First-principles data

Compound; Space group; System; Theory; Remark; Total magnetic moment per atom [μB per atom]; observed
RbKMoCl₄Br₂; C2, no. 5; -2.4% uniaxial strain along [001]; DFT-r2SCAN; -; 0.22; -
PuIn3; P4/mmm; +0.8% biaxial strain in the (001) plane; DFT-PBEsol; not the ground state; 0.00; -
Mn₂IrRh₂PtAl₂; P-4m2, no. 115; P-4m2 order with 33% unlike pairs; r2SCAN+rVV10; -; 1.15; -
MnZn₂WO₆; P1, no. 1; spins up-up-down; DFT-HSE06; -; 0.17; -
Pt₂Re₂Se₅Te₃; P3m1, no. 156; -; rev-vdW-DF2; doubtful: the run may have ended in a false, metastable or unconverged electronic or spin state; 0.00; -
TiVCr₂N₄; Pmm2, no. 25; at 1.5 GPa; DFT-HSE06; doubtful; 0.38; -
Fe₂Pt; Fd-3m, no. 227; spins tetrahedral; DFT (LDA); -; 0.00; -
NaCl-type CrC; -; -3% biaxial strain in the (001) plane, other dimensions held; DFT-r2SCAN; -; 0.91; -
Co₃GaAl₂In; C2/m, no. 12; -; DFT-PBEsol; -; 0.12; -
Zr₂CrMnCo₂; Cmcm, no. 63; +3% biaxial strain in the (100) plane; DFT (LDA); -; 0.22; -
MnCoAl; I4mm, no. 107; -; DFT-r2SCAN; doubtful: it relaxed to a cell whose proportions differ from the given one's by over 8%; 1.67; -
W₂FePt₉; P4/mmm, no. 123; -; LDA (VWN); -; 0.24; -
UAuP₂; I4/mmm, no. 139; -; HISS; doubtful; 0.50; -
Na2ScTiO4; P2/m; +1.6% biaxial strain in the (001) plane; DFT-PBEsol; -; 0.12; -
CuFeO₂; P6₃/mmc, no. 194; spins up-down-up-down; LDA (VWN); -; 0.00; CuFeO2 (delafossite, rhombohedral, R-3m): saturation moment per atom = 1.25 μB (powder, in a saturating field, 8 K, pulsed-field magnetization)
WCo₅; Cmmm, no. 65; -; v2-sregTM; -; 0.81; -